Simulation summary

rhombohedral CsGeBr3 (#160) | r2SCAN meta-GGA (remark: without LO-TO splitting) | highest optical phonon frequency at Γ 169 1/cm; vs lab value: highest zone-centre phonon 160 cm⁻¹ (powder, unpolarised Raman)
Pt8 Re1 (#139) | DFT (PBEsol) | frequency of the lowest Γ-point optical mode (negative values denote imaginary frequencies) 83.76 1/cm
Cd3 Mg1 Se6 Zn2 (#156), under biaxial strain of +2.4% in the (11-20) plane | DFT (PBEsol) | strain energy 7.766 meV/atom | mean biaxial stress (tension positive) 2.026 GPa
Hf1 O8 Si1 Zr2 (#121), at 10 GPa | CAM-B3LYP | theoretical direct gap E_g,dir 9.611 eV
GaAl2N3 (Imm2) | r2SCAN meta-GGA | direction-averaged optical dielectric constant 4.608 | long-wavelength index of refraction (isotropic average) 2.147; vs lab value: GaAl2N3 (alloy, P63mc): refractive index 2.174 (film, in the basal plane, prism coupling at 632.8 nm)
hollandite TiO2 (#87) | GW (G₀W₀@r2SCAN) | theoretical direct gap E_g,dir 4.332 eV; vs lab value: TiO2 (anatase, I41/amd): smallest direct gap 3.5 eV
B3 MgTe, under biaxial strain of -1% in the (111) plane | WC | strain energy 1.299 meV/atom | mean biaxial stress (tension positive) -0.621 GPa
Be6S5O (P31m), +1.6% biaxial strain in the (0001) plane, other dimensions held | r2SCAN meta-GGA | mean NN distance 1.938 Å | shortest bond length from Be to its first coordination sphere 1.725 Å | longest Be–X distance (X = first-shell neighbor) 2.086 Å
NaMgSb (F-43m) | r2SCAN meta-GGA | formation energy per atom -0.59 eV/atom
Be1 Se1 (#136), +2% axial strain in the [001] direction | DFT (PBEsol) | strain energy 2.677 meV/atom | uniaxial normal stress (compression negative) 2.500 GPa
In3AlSb2As2 (C2), at 1.5 GPa | DFT (PBEsol) | volume 28.9 Å3/atom
B1 Ga2 Ir3 (#25) | r2SCAN meta-GGA | N(E) within ~0.2 eV of E_F 0.250 states/eV per atom | Drude plasma energy ħω_p averaged over directions 5.325 eV | ⟨ρλ⟩ (orientational average) 13.81 10⁻¹⁶ Ω m²
C4 Cr2 Si1 Zr1 (#156) | HSE06 hybrid DFT | theoretical VBM–CBM gap 0.00 eV
Mo1 Se1 Te3 Zr1 (#156) | rVV10 | elastic modulus C33 44.00 GPa | elastic modulus C44 8.01 GPa | Poisson's ratio (Hill) 0.308
Si (#11), at 4 GPa | r2SCAN meta-GGA | longest Si–X distance (X = first-shell neighbor) 2.363 Å | relative volume variation -4.088 %
Hg2 Mg1 S1 Se2 (#36) | HLE17 | m_e* 0.15 m_0
Cl6 Cs1 In1 Pb1 (#149), -1.6% axial strain in the [11-20] direction | HSE06 hybrid DFT | theoretical direct gap E_g,dir 4.806 eV | strain energy 0.311 meV/atom | uniaxial normal stress (compression negative) -0.162 GPa
Ba1 Pt3 (#166) | r2SCAN meta-GGA | (ρλ)_c 155.3 10⁻¹⁶ Ω m²
AuInS4 (C2/m) | HSEsol+SOC | N(E) within ~0.2 eV of E_F 0.191 states/eV per atom
Ga1 Ir1 Mg1 (#107) | PET-OMat-S (machine-learned potential) | frequency of the lowest Γ-point optical mode (negative values denote imaginary frequencies) 158.9 1/cm
S1 Se1 Te2 Ti2 (#156) | HSE06 hybrid DFT (remark: doubtful: it includes the strain energy of another functional's geometry) | formation energy per atom -1.10 eV/atom
ε-Ti2N (P42/mnm), +0.75% uniaxial strain along [110] | r2SCAN-L | N(E) within ~0.2 eV of E_F 0.491 states/eV per atom | strain energy 0.706 meV/atom | uniaxial normal stress (compression negative) 2.697 GPa
CaGaInS4 (P4/nbm) | M06-2X | theoretical direct gap E_g,dir 6.254 eV
Cu1 La2 Li1 O2 S2 (#115), under biaxial strain of +1.6% in the (100) plane | DFT (PBEsol) | static relative permittivity 20.9